MgY (P-6m2)
functional: DFT (r2SCAN)
density of states within about 0.4 eV of the Fermi level: 1.067 states/eV per atom
shear modulus (Hill average): 9.43 GPa
Young's modulus (Hill average): 25.97 GPa
energy relative to the CsCl type structure: 191.5 meV/atom
Poisson's ratio (Hill average): 0.377
longitudinal speed of sound in a polycrystal: 3.823 km/s
experimental value: MgY (Pm-3m): shear modulus 26.8 GPa (Voigt average from measured stiffnesses)

InAlSb2 (P3m1)
functional: GW (G0W0@PBE)
computed band gap: 1.05 eV

Pb2ZrTiO6 (P4mm), -0.75% uniaxial strain along [100]
functional: DFT (PBE)
mean electron mass: 0.85 electron masses

Hf2CoNi3Si4 (C222)
functional: PET-OMat-S (machine-learned potential)
shear modulus (Hill average): 73.97 GPa
Young's modulus (Hill average): 194.8 GPa

K2AgF4 (I4/mmm), +1.5% biaxial strain in the (110) plane
functional: PET-MAD-S 1.6 (machine-learned potential)
volume: 17.7 Å³ per atom
experimental value: unstrained K2AgF4 (Cmce): volume 17.95 Å³/atom (200 K, diffraction)

fluorite HfO2
functional: DFT (r2SCAN)
hole mass (harmonic mean over directions): 0.714 m_e

ScAlAs2 (P3m1), constrained to the GaAlAs2 lattice
functional: DFT (r2SCAN)
computed smallest direct gap: 1.996 eV

Si (I-43m), at 0.5 GPa
functional: PBE0@PBE
computed band gap: 2.50 eV
experimental value: Si (Fd-3m) at ambient pressure: band gap 1.11 eV (300 K)